First-principles data

When Ti2PBi in P63/mmc (on the lattice of Ti2PSb) is calculated with hybrid DFT (HSE06), the DOS within ~0.2 eV of E_F is 0.263 states/eV per atom.
When GeAt2 in P63mc is calculated with GAM, the electron effective mass is 0.18 m₀.
We ran DFT-LDA on ordered CsAuSe0.5S2.5 in C2 and found that its computed bandgap energy is 1.7 eV.
When carbon bisulfide in Cmce is calculated with rev-vdW-DF2 (remark: doubtful), the electron effective mass is 1.01 m₀.
When ordered WSi1.5Ge0.5 in Amm2 (-1.2% uniaxial strain along [100]) is calculated with DFT (PBEsol), the volume per atom is 14 Å³/atom.
We ran MACE-MPA-0 (machine-learned potential) on Ti4MnAu3 in P4/mmm (remark: without LO-TO splitting) and found that its highest optical phonon frequency at Γ is 213 cm⁻¹.
When Rh3AgCu2Al2 in Pmmm (+0.8% uniaxial strain along [010]) is calculated with hybrid DFT (HSE06), the DOS within ~0.2 eV of E_F is 0.210 states/eV per atom, the ΔE vs. the undeformed cell is 0.653 meV atom⁻¹ and the axial stress under uniaxial loading (tensile positive) is 1.795 GPa.
When CoCdO2 in P4/nmm is calculated with DFT (r2SCAN) (remark: not the ground state), the DOS within ~0.2 eV of E_F is 0.392 states/eV per atom, the spin polarisation of the electronic states near the Fermi level is -96.50 % and the max. atomic spin moment m_s is 2.503 μB.
We ran PBEsol+D3(BJ) on Zn2Cd3MgSe6 in Cm and found that its computed bandgap energy is 1.0 eV.
We ran GFN1-xTB (tight binding) on BN in F-43m (+2.4% shear strain between [110] and [001]) and found that its computed minimum direct band gap is 9.398 eV. In the lab, BN (hexagonal (layered), P63/mmc) shows a smallest direct gap of 6.42 eV (film, 300 K, photocurrent excitation spectroscopy).
When Ni2WSi3 in Pmc21 (-0.75% biaxial strain in the (100) plane) is calculated with DFT (r2SCAN), the a-axis lattice constant is 3.454 Å, the unit-cell edge length b is 8.577 Å, the cell parameter along the c axis is 5.144 Å, the ρ_calc is 8.402 g/cc, the average nearest-neighbor distance ⟨d_NN⟩ is 2.296 Å and the minimum first-shell distance around W is 2.501 Å.
When ZrAg2BaTeS2Se in P1 is calculated with EV93 (remark: doubtful), the hole effective mass m_h* harmonically averaged over directions is 0.750 m₀.